Simulation summary

Crystal	Symmetry	Case	lab value	Functional	Ionization potential [eV]
zinc-blende ZnS	F-43m	(110) surface, 5.7 Å film	ionisation energy = 7.5 eV ((110) face, photoemission)	PBEsol	5.99